Calculations on Sr3Bi2O8 in R-3m with PET-MAD-S 1.6 (machine-learned potential) yield an elastic stiffness constant C11 of 102.2 GPa, an elastic stiffness constant C12 of 45.94 GPa, an elastic stiffness constant C13 of 64.70 GPa, an elastic stiffness constant C33 of 205.5 GPa and an elastic stiffness constant C44 of -163.6 GPa.
With GW (G₀W₀@PBE), we obtain for BeKSb in P6_3/mmc a theoretical minimum direct energy gap of 1.928 eV.
With HSE06@PBE, we obtain for ordered W0.5Mo0.5Se2 in P-3m1 (external pressure of 3 GPa) a theoretical energy band gap of 1.11 eV. When W0.5Mo0.5Se2 (monolayer, P63/mmc) is measured, the optical gap is 1.57 eV (monolayer, 300 K, photoluminescence).
Calculations on LuLaO3 in P-3m1 with PBEsol yield an enthalpy of formation of -3.57 eV atom⁻¹.
Calculations on Ag3SBr in R3 with PET-OMAD-S (machine-learned potential) yield an enthalpy of formation of -0.16 eV atom⁻¹.
With r2SCAN, we obtain for GeSnO3 in Amm2 an electron effective mass of 0.35 m_0.
With HSE06, we obtain for ordered Sc0.5In0.25Al0.25N in Cmmm a theoretical minimum direct energy gap of 2.083 eV.
Calculations on BiMnCs in P4/nmm with PBE yield a V/N of 36.9 A^3/atom.
With PBEsol, we obtain for PdMn in Pm-3m (remark: not the ground state) a V/N of 14.5 A^3/atom. Experimentally, it has a volume of 15.63 Å³/atom (diffraction).
Calculations on ZnCdMgS3 in P3m1 with PBEsol yield an elastic stiffness constant C13 of 44.55 GPa, an elastic stiffness constant C33 of 112.5 GPa, an elastic stiffness constant C44 of 17.04 GPa, a Poisson's ratio (Voigt–Reuss–Hill average) of 0.354, a longitudinal sound velocity v_l (polycrystalline) of 4.970 km/s and a polycrystalline transverse sound velocity of 2.365 km/s.
Calculations on Ni3CoFe3 in Imm2 with r2SCAN yield a density of states N(E) averaged over approximately E_F ± 0.2 eV of 0.746 states/eV per atom, a spin polarization around the Fermi energy of -64.97 % and a maximum site-projected spin moment of 2.900 μB.
Calculations on SnTiBa2O6 in P4/mmm (-1% (001) biaxial strain) with rigid-ion Morse (force field) yield a V/N of 13.3 A^3/atom.